CsBrClF [Cm] | r2SCAN meta-GGA | E$_{form}$: -1.56 eV atom⁻¹
SrCuSi [P63/mmc] | DFT (PBE) | E$_{form}$: -0.35 eV atom⁻¹
Cs2ScInBr6 [Fm-3m] | r2SCAN+rVV10 | E$_{form}$: -1.78 eV atom⁻¹
V$_{2}$NaRb$_{3}$O$_{7}$ [C2/m] | r2SCAN meta-GGA | E$_{form}$: -2.46 eV atom⁻¹
Tl2Ba3I8 [P1] | r2SCAN+rVV10 | E$_{form}$: -1.64 eV atom⁻¹
HgSr$_{2}$ [Pnma] | r2SCAN meta-GGA | E$_{form}$: -0.40 eV atom⁻¹
CdCuRa$_{2}$ [R3m] | r2SCAN meta-GGA | E$_{form}$: -0.08 eV atom⁻¹
PtCaP [P$\bar{6}$m2] | DFT (PBEsol) | E$_{form}$: -1.15 eV atom⁻¹
MoO$_{3}$-II | vdW-DF-cx | E$_{form}$: -1.96 eV atom⁻¹ [lab value: MoO3 (Pnma): formation enthalpy = -745.3 kJ/mol (298 K, Kubaschewski thermochemical tables)]
Rh$_{3}$LaSi$_{2}$ [P6/mmm] | r2SCAN meta-GGA | E$_{form}$: -1.07 eV atom⁻¹
CuAu2 [I4/mmm] | DFT (PBEsol) | E$_{form}$: -0.04 eV atom⁻¹
NbOBr$_{2}$ [C2] | r2SCAN meta-GGA | E$_{form}$: -1.78 eV atom⁻¹
HgHSO$_{4}$ [P2$_{1}$/c] | HSE06+D3 | E$_{form}$: -1.12 eV atom⁻¹
ZnCsPO$_{4}$ [Pna2$_{1}$] | HSE06 hybrid DFT | E$_{form}$: -2.23 eV atom⁻¹
Th$_{2}$SiO$_{6}$ [C2] | r2SCAN+rVV10 | E$_{form}$: -3.75 eV atom⁻¹
Ba$_{5}$Se$_{3}$Cl$_{4}$ [R$\bar{3}$m] | r2SCAN+rVV10 | E$_{form}$: -2.68 eV atom⁻¹
Pt$_{3}$BaSe$_{4}$ [P4/m] | r2SCAN meta-GGA | E$_{form}$: -0.88 eV atom⁻¹
LaBr [P-6m2] | r2SCAN+rVV10 | E$_{form}$: -1.54 eV atom⁻¹
LaAg2AlS4 [I-42m] | r2SCAN meta-GGA | E$_{form}$: -1.22 eV atom⁻¹
In$_{2}$CdRh$_{3}$ [P$\bar{3}$m1] | r2SCAN meta-GGA | E$_{form}$: -0.45 eV atom⁻¹
ThP$_{2}$O$_{7}$ [P2$_{1}$2$_{1}$2$_{1}$] | r2SCAN meta-GGA | E$_{form}$: -2.97 eV atom⁻¹
AlSiCN [P3m1] | r2SCAN+D4 | E$_{form}$: -0.97 eV atom⁻¹
Co$_{2}$NiTeO$_{6}$ [R3] | r2SCAN+U | E$_{form}$: -1.28 eV atom⁻¹
TaSnO$_{3}$F [Cc] | r2SCAN+rVV10 | E$_{form}$: -2.70 eV atom⁻¹